DFT results

Li2Ba2SbBi [P-6m2] | r²SCAN | hole effective mass (harmonic mean over directions) 0.237 m_0
nitronium nitrate (N₂O₅) [P6₃/mmc, No. 194], under 2 GPa | rev-vdW-DF2 | volume per atom 10.9 Å³/atom [expt.: N2O5 (P63/mmc) at ambient pressure: volume = 11.89 Å³/atom (diffraction)]
Mg₃CdHfO₆ [R3m, No. 160] | GGA-PBEsol | volume per atom 13.1 Å³/atom
MnAuSe₄ [P2/m, No. 10], ↑↑ spin arrangement | HSE | largest local magnetic moment (spin contribution) 3.705 Bohr magnetons
Ga₂Al₂NSb₃ [Cm, No. 8] | GGA-PBEsol | DOS within ~0.2 eV of E_F 0.175 states/eV per atom
CsNa2VO4 [I-42m] | PET-MAD-S 1.6 (machine-learned potential) | Voigt–Reuss–Hill shear modulus 18.48 GPa | Young's modulus E in the Hill approximation 48.90 GPa | elastic constant C11 86.50 GPa | elastic constant C12 36.38 GPa | elastic constant C13 27.39 GPa | elastic constant C33 65.10 GPa
CdCrSi₄O₁₀ [P4/ncc, No. 130], constrained to the MgCrSi₄O₁₀ lattice | PBEsol+DMFT | largest long-lived d-shell local moment in the paramagnetic state 3.885 Bohr magnetons | largest instantaneous d-shell moment m_inst 3.945 Bohr magnetons
GeAs4S7 [P-3m1], on the lattice of GeSb4S7 | vdW-DF3-opt1 (remark: doubtful: the gap is so narrow that the bands may be crossed or inverted) | computed energy band gap 0.13 eV